First-principles data

r2SCAN gives BaNi2Sn2 intermetallic (C2/m) a volume of 23.3 Å³ per atom.
r2SCAN predicts that Nb2FeB2 (Pbam) has a net magnetic moment of 0.00 μB per atom.
r2SCAN predicts that calcium mercury oxide (Ca4HgO5) (C2) has a net magnetic moment of 0.00 μB per atom.
r2SCAN+U predicts that potassium manganese tungsten fluoride (KMnWF6) (P4mm) has a largest atomic moment of 4.21 μB, a magnetisation of 0.00 T and a lead of parallel spins over the best other order of -37 meV per magnetic atom.
r2SCAN+rVV10 predicts that RbCuO2 (Cmcm) has a formation energy of -1.16 eV per atom.
LDA gives vanadium technetium boride (VTcB2) (I4_1md) (compare: mixture) a volume in LDA of 9.04 Å³ per atom and a formation energy in LDA of -0.680 eV per atom.
PBE gives WMn2 intermetallic (Fd-3m) a bulk modulus of 303 GPa.
r2SCAN+rVV10 gives SrEuSiO4 (P-3m1) (remark: the magnetic order is undecided) a largest atomic moment of 6.62 μB, a magnetisation of 0.80 T and a lead of parallel spins over the best other order of 0.0 meV per magnetic atom.
HSE06 predicts that lithium iron oxide (Li7Fe6O13) (P1) has a volume of 8.9 Å³ per atom.
In experiments on Cd2V2O7 (P-1), the volume is 12.79 Å³/atom (296 K, diffraction). r2SCAN predicts that thortveitite-type cadmium pyrovanadate has a volume of 14.1 Å³ per atom.
r2SCAN predicts that YRhIn intermetallic (P-62m) has a formation energy of -0.83 eV per atom.
As measured, Zr2N2S (P-3m1) has a volume of 14.43 Å³/atom (diffraction). r2SCAN+rVV10 gives α-Zr2N2S a volume of 14.5 Å³ per atom.
PBE gives cesium yttrium tin sulfide (CsYSn2S6) (P6_3/mcm) a density of 3.30 g/cm³, an energy above competing phases of -7 meV/atom and a cohesive energy of 3.96 eV/atom.
r2SCAN+U+rVV10 gives Li7Fe2O2Cl8 (R-3m) a density of 2.65 g/cm³, an energy above competing phases of 53 meV/atom and a states at Fermi level of 0.05 per eV per atom.
r2SCAN gives K2RuSe2 (Immm) a formation energy of -0.76 eV per atom.
r2SCAN+U gives Fe3V5O12 (R3) a formation energy of -2.21 eV per atom.
r2SCAN+rVV10 gives MoFeO4Cl (P4/nmm) a theoretical band gap of 1.76 eV.
r2SCAN predicts that LaAuPb intermetallic (F-43m) has a volume of 29.2 Å³ per atom.
PBE predicts that copper gold oxide (CuAuO2) (C2/m) has a density of 8.74 g/cm³, an energy above competing phases of -30 meV/atom, a cohesive energy of 3.55 eV/atom and a states at Fermi level of 0.62 per eV per atom.
HSE06 gives sodium palladium selenide (Na2PdSe2) (Immm) a theoretical band gap of 1.06 eV.
HSE06 gives beta-calcium nitride a net magnetic moment of 0.00 μB per atom.
r2SCAN predicts that Co4La2Ge3Sb (Amm2) has a density of 7.83 g/cm³, a cohesive energy of 4.62 eV/atom and a states at Fermi level of 0.56 per eV per atom.
HSE06 gives potassium lanthanum mercury oxide (KLaHg2O4) (C2/m) a theoretical least direct gap of 4.10 eV.
r2SCAN gives calcium ruthenium gallium germanide (Ca3Ru6Ga2Ge4) (I4/mmm) a net magnetic moment of 0.00 μB per atom.
r2SCAN+U gives cobalt manganese palladium fluoride (CoMnPdF6) (P312) a largest atomic moment of 4.21 μB, a magnetisation of 0.61 T and a lead of parallel spins over the best other order of -68 meV per magnetic atom.
r2SCAN+U predicts that potassium chromium chloride (KCrCl2) (I4/mcm) has an energy above competing phases of 269 meV/atom.
r2SCAN gives CrK4Se2Cl3 (R-3m) (remark: the magnetic order is undecided) a net magnetic moment of 0.30 μB per atom.
r2SCAN+U+rVV10 gives rubidium nickel manganese chloride (Rb2NiMnCl6) (P4/mmm) a volume of 23.9 Å³ per atom.
r2SCAN+rVV10 predicts that sodium protactinium selenide (Na3PaSe4) (I-43m) has a volume of 25.6 Å³ per atom.
r2SCAN predicts that ZnPtC2N2 (Cmc2_1) has a volume of 16.2 Å³ per atom.
r2SCAN+rVV10 predicts that praseodymium indium antimonide (Pr2InSb4) (P-4m2) (remark: 4f moments left out) has a net magnetic moment of 0.00 μB per atom.
r2SCAN gives manganese gallium arsenide (Mn3GaAs2) (Cmcm) a density of 6.43 g/cm³, a cohesive energy of 3.35 eV/atom and a states at Fermi level of 0.255 per eV per atom.